tetragonal InAg$_2$Cu in No. 139 was studied in GGA-PBEsol, where its average volume per atom equals 16 Å^3/atom.
Within PET-OMat-S (machine-learned potential), monoclinic Pb$_2$CaSrTeS$_3$ in No. 6 is found to have an average volume per atom of 29 Å^3/atom.
orthorhombic Ru$_2$MoW in No. 47 was studied in rev-vdW-DF2, where its average volume per atom equals 15 Å^3/atom.
Cu3ScS4 in Cmmm was studied in r²SCAN, where its average volume per atom equals 16 Å^3/atom.
Within HSE, monoclinic Al$_5$NPAs$_3$ in No. 8 is found to have an average volume per atom of 19 Å^3/atom.
MgZn2Sb2 in C2/m was studied in GGA-PBEsol, where its average volume per atom equals 23 Å^3/atom.
Within r²SCAN, hexagonal InCu$_6$Cd in No. 187 is found to have an average volume per atom of 14 Å^3/atom.
tetragonal AlPS$_4$ in No. 82 was studied in r²SCAN, where its average volume per atom equals 23 Å^3/atom. In experiments on AlPS4 (P222), the volume is 23.99 Å³/atom (diffraction).